Simulation summary

We ran GGA-PBEsol on intermetallic Ni3Fe (Pmmn) (-3% biaxial strain in the (001) plane) and found that its atomic volume is 10.2 Å³ per atom. When unstrained Ni3Fe (Pm-3m) is measured, the volume is 11.14 Å³/atom (diffraction).